CsAlC2S6 (R-3); DFT (r2SCAN); volume per atom 24.5 A^3/atom
Ag2CdSiSe2Te2 (C2); PBEsol0; arithmetic mean of the Voigt and Reuss shear moduli 16.48 GPa; isotropic Young's modulus in the Voigt–Reuss–Hill (VRH) scheme 44.71 GPa; ω_max(Γ) of the simulation cell 413.1 cm-1; Poisson's ratio (Hill) 0.356; longitudinal wave velocity of the polycrystalline aggregate 3.563 km s⁻¹; isotropic aggregate VS 1.684 km s⁻¹
BaRhZn2 (R-3m); hybrid DFT (HSE06); K0 55 GPa
In3GaP3As (Pm), -2.25% biaxial strain in (001), no Poisson relaxation; PET-OMAD-S+D3(BJ) (machine-learned potential) (remark: without LO-TO splitting); maximum zone-center phonon frequency (no LO-TO splitting) 378 cm-1
ZnZr2Ti (P4/mmm); WC; volume per atom 18.9 A^3/atom
Pt5Ag (Cmmm); DFT (r2SCAN); lowest q = 0 optical phonon frequency ν_opt (minus sign if imaginary) 95.12 cm-1
bismite (bismuth(III) oxide); DD-RSH-CAM; calculated direct band gap 4.038 eV [experiment: Bi2O3 (β, tetragonal, P-421c): band gap = 2.58 eV]
NiCu5 (P2/m); PET-OMat-S (machine-learned potential); formation energy from the elements 0.00 eV atom⁻¹
HfSSe (P-3m1); r2SCAN+rVV10; lowest q = 0 optical phonon frequency ν_opt (minus sign if imaginary) 21.75 cm-1
Al6N2P3As (P3m1); DFT (PBEsol); lowest q = 0 optical phonon frequency ν_opt (minus sign if imaginary) 47.69 cm-1
Ru2PtAl3 (P4/mmm); DFT (r2SCAN); volume per atom 13.5 A^3/atom
In2Ga4SbP5 (Cm); B1WC; calculated band-gap energy 0.62 eV
rhombohedral nickel carbide, uniaxial strain ∥ [11-20]: -1%; PBEsol+DMFT; largest local d moment surviving at long times in the paramagnet 0.070 μB; largest instantaneous d-shell magnetic moment 1.051 μB; mass enhancement m*/m 1.347
ZnCu6Si (P-6m2); DFT (r2SCAN); formation energy from the elements -0.07 eV atom⁻¹
K4IClBr2 (I-4); DFT (r2SCAN) (remark: doubtful); mh* (harmonic average over directions) 9.186 m_0
Y2SiTe (P4/mmm); PET-OMAD-S (machine-learned potential); formation energy from the elements -1.08 eV atom⁻¹
LaRuCo2 (C2/m); DFT (r2SCAN); volume per atom 19.0 A^3/atom
MgScZn2 (Fm-3m); DFT (r2SCAN); ρ(300 K) 9.8 uOhm cm
La4S4TeSe (C2/m); hybrid DFT (HSE06) (remark: doubtful: it includes the strain energy of another functional's geometry); La2S2Te–La2S2Se mixing energy (Immm endmembers as reference) 9.71 meV per atom
lanthanum aluminum germanide (P-6m2); hybrid DFT (HSE06); calculated band-gap energy 0.00 eV [experiment: LaAlGe (I41md): band gap = 0 eV (a metal, no gap)]
NaAgMgSnS4 (I-4); BLYP (remark: doubtful); mh* (harmonic average over directions) 1.558 m_0
Al5P2AsBi2 (C2); optB86b-vdW; mh* (harmonic average over directions) 0.226 m_0
TiNb2Mo (F-43m); DFT (r2SCAN); DOS within ~0.2 eV of EF 1.461 states/eV per atom; avg. Fermi velocity vF 4.543 10⁵ m/s; orientationally averaged unscreened plasma frequency 7.574 eV; ρ0λ averaged over transport directions 4.582 10⁻¹⁶ Ω m²
SiGe7 (P-4m2); DFT (PBEsol); formation energy from the elements 0.01 eV atom⁻¹
MgCdTe2 (P-4m2), biaxial ε∥ = +2.4%, (001) plane; evGW0@r2SCAN; calculated direct band gap 2.630 eV
NbAu (Cmme); BLYP; formation energy from the elements -0.10 eV atom⁻¹
CdCo2P2 (I4/mmm), biaxial ε∥ = +1.5%, (100) plane; r2SCAN+SOC; volume per atom 13.4 A^3/atom
VCr2Co6Al3 (Immm); DFT (r2SCAN); ρ 7.091 g/cm3; average nearest-neighbour interatomic distance 2.445 angstrom; lattice constant a 4.017 angstrom; lattice constant b 5.702 angstrom; c-axis length 12.05 angstrom; mean separation ⟨d⟩ between chromium and its 8 closest neighbors 2.477 angstrom
HfTi2S3Se3 (P3m1); HSE06+D3(BJ) (remark: doubtful: it includes the strain energy of another functional's geometry); formation energy from the elements -1.49 eV atom⁻¹
Cd4S2SeTe (I-4); DD-RSH-CAM; calculated direct band gap 1.976 eV
CaY2S3O (Cm); r2SCAN+D3(BJ)-ATM (remark: doubtful: it includes the strain energy of another functional's geometry); formation energy from the elements -2.77 eV atom⁻¹
LaIr2Al2 (I4/mmm), lattice fixed to that of LaIr2Ga2; DFT (PBEsol); DOS within ~0.2 eV of EF 0.503 states/eV per atom; orientationally averaged unscreened plasma frequency 4.629 eV; basal-plane Drude plasma energy ħω_p 3.771 eV; c-axis unscreened plasma energy 5.986 eV; ρ0λ averaged over transport directions 13.67 10⁻¹⁶ Ω m²; basal-plane ρλ 20.59 10⁻¹⁶ Ω m²